Simulation summary

rVV10 run on ScClBr2 in C2/m finished: volume = 29.2 Å³/atom
DFT-LDA run on hafnium tantalum bismuth phosphide Hf3TaBi2P2 in P3m1 finished: volume = 19.9 Å³/atom
DFT (PBEsol) run on LiZn2AlO4 in I-42m finished: volume = 10.9 Å³/atom
DFT-LDA run on CsHS in P21/m finished: volume = 26.4 Å³/atom
HSE06 hybrid DFT run on intermetallic LaPdGa2Al4 in P4/mmm finished: volume = 18.9 Å³/atom
r²SCAN+rVV10 run on Ta2MoNi in P4/mmm finished: volume = 15.4 Å³/atom
DFT-LDA run on lead magnesium sulfide Pb3MgS4 in R-3m finished: volume = 23.4 Å³/atom
DFT (PBEsol) run on TaMo2 in P4/nmm finished: volume = 16.0 Å³/atom
HSE06 hybrid DFT run on silver bismuth sulfide Ag3BiS4 in I-42m finished: volume = 25.3 Å³/atom
PET-MAD-S 1.6 (machine-learned potential) run on Cu2HgSnS4 in I-42m finished: volume = 21.3 Å³/atom
r²SCAN+SOC run on intermetallic Rb2LiBi in Cmcm, biaxial ε_∥ = -1%, (001) plane finished: volume = 41.1 Å³/atom
r²SCAN-L run on Sr2HgO2Cl2 in C2/m finished: volume = 22.3 Å³/atom
r²SCAN+rVV10 run on La2Rh4NiPtB2 in I4/mmm finished: volume = 15.2 Å³/atom
HSE06 hybrid DFT run on A15 Ti3Pt finished: volume = 15.7 Å³/atom; vs expt.: volume 15.91 Å³/atom (diffraction)
GFN1-xTB (tight binding) run on wurtzite BP in P63mc, biaxial ε_∥ = -3%, (0001) plane finished: volume = 11.4 Å³/atom; vs expt.: unstrained BP (F-43m): volume 11.77 Å³/atom (diffraction)
r²SCAN+SOC run on AgZn2Al in I-4m2 finished: volume = 15.4 Å³/atom